First-principles data

Q: What does vdW-DF give for Cs2PoI6 (I4/m) (remark: doubtful)?
A: The hole conductivity effective mass (directional harmonic mean) is 1.373 m₀.

Task: estimate the PET-MAD-S 1.6 (machine-learned potential) result for L12 PdCu3 (Pm-3m) (at 4.5 GPa).
Answer: lowest zone-centre optic mode frequency (negative when imaginary) 144.3 cm⁻¹

Q: What does PET-OMAD-S (machine-learned potential) give for Ga₂In₂N₃As (No. 25) (+2.4% (010) biaxial strain)?
A: The lowest zone-centre optic mode frequency (negative when imaginary) is 62.00 cm⁻¹.

Q: What does PBEsol+D3 give for CO2 (P42/mnm) (at 2 GPa)?
A: The average volume per atom is 12.1 Å³/atom.
Experiment gives CO2 (Pa-3) at ambient pressure a volume of 14.82 Å³/atom (150 K, diffraction).

Q: What does r2SCAN meta-GGA give for Nb₂Ba₂O₇ (No. 12) (+1.5% uniaxial deformation along [010])?
A: The average volume per atom is 20.5 Å³/atom.

Task: estimate the r²SCAN-L result for Cu₂Si (No. 71).
Answer: N(E) within ~0.2 eV of EF 0.270 states/eV per atom and average Fermi velocity 8.470 10⁵ m/s

Q: What does r2SCAN meta-GGA give for GaIn₃P₄ (No. 25) (lattice parameters set to In₃GaAs₄ values)?
A: The avg. NN distance rNN is 2.547 Å and the mean P-site bond distance (CN = 4) is 2.599 Å.

Task: estimate the HSEsol result for Li₂RbCs₃P₂ (No. 6) (-1.5% uniaxial deformation along [100]).
Answer: calculated lowest direct bandgap 1.531 eV

Task: estimate the GGA-PBEsol result for SnHgAs₂ (No. 122).
Answer: lowest zone-centre optic mode frequency (negative when imaginary) 21.62 cm⁻¹

Q: What does PET-OMat-S (machine-learned potential) give for In₅GaP₂Bi₄ (No. 5)?
A: The formation energy per atom is -0.02 eV atom⁻¹.

Q: What does PET-OMat-S (machine-learned potential) give for La2Ge2Se (R-3m) (+1.5% shear strain between [0001] and [11-20])?
A: The lowest zone-centre optic mode frequency (negative when imaginary) is 83.39 cm⁻¹.

Task: estimate the GGA-PBEsol result for Cd2SSe (I-42d) (remark: without LO-TO splitting).
Answer: top zone-centre optical mode 277 cm⁻¹

Task: estimate the PET-OMAD-S (machine-learned potential) result for AlZnBO₄ (No. 82) (+1.6% (001) biaxial strain).
Answer: average volume per atom 10.3 Å³/atom

Task: estimate the RS-DDH result for AlGa₅P₄As₂ (No. 156).
Answer: calculated band gap 0.97 eV

Q: What does GGA-PBEsol give for SrO4 (P2/m)?
A: The formation energy per atom is -1.03 eV atom⁻¹.

Q: What does r2SCAN meta-GGA give for NiGe (P4/nmm) (-4.5% biaxial strain in the (110) plane) (remark: without LO-TO splitting)?
A: The top zone-centre optical mode is 367 cm⁻¹.

Task: estimate the GGA-PBEsol result for AgNa₂Br₃ (No. 71) (lattice parameters set to Na₂AgCl₃ values).
Answer: lowest zone-centre optic mode frequency (negative when imaginary) 32.92 cm⁻¹, average high-frequency dielectric constant 4.140 and zero-frequency electronic refractive index (directional average) 2.035

Task: estimate the r2SCAN meta-GGA result for Cd6ZnS2Se5 (R3m).
Answer: hole conductivity effective mass (directional harmonic mean) 0.299 m₀

Task: estimate the r²SCAN+D3(BJ) result for AgH₄MoNSe₄ (No. 82).
Answer: lowest zone-centre optic mode frequency (negative when imaginary) -168.8 cm⁻¹

Q: What does r2SCAN meta-GGA give for In₆Zn₃HfLa₂ (No. 12)?
A: The N(E) within ~0.4 eV of EF is 0.388 states/eV per atom, the highest zone-center phonon frequency of the computed cell is 177.9 cm⁻¹ and the mixing energy relative to HfZnIn₂ and LaZnIn₂ in the P4/mmm structure is 16.52 meV per atom.

Q: What does HSE06 hybrid DFT give for Al₃Ga₄NAs₆ (No. 160)?
A: The formation energy per atom is -0.41 eV atom⁻¹.

Q: What does r2SCAN meta-GGA give for ZnHgMg₂Te₄ (No. 156)?
A: The average volume per atom is 32.9 Å³/atom.

Task: estimate the evGW0@r²SCAN result for Bi₂Al₅AsSb₂ (No. 160).
Answer: calculated lowest direct bandgap 0.770 eV

Task: estimate the vdW-DF-cx result for Heusler-type trimanganese silicide.
Answer: magnetic moment 0.32 μB per atom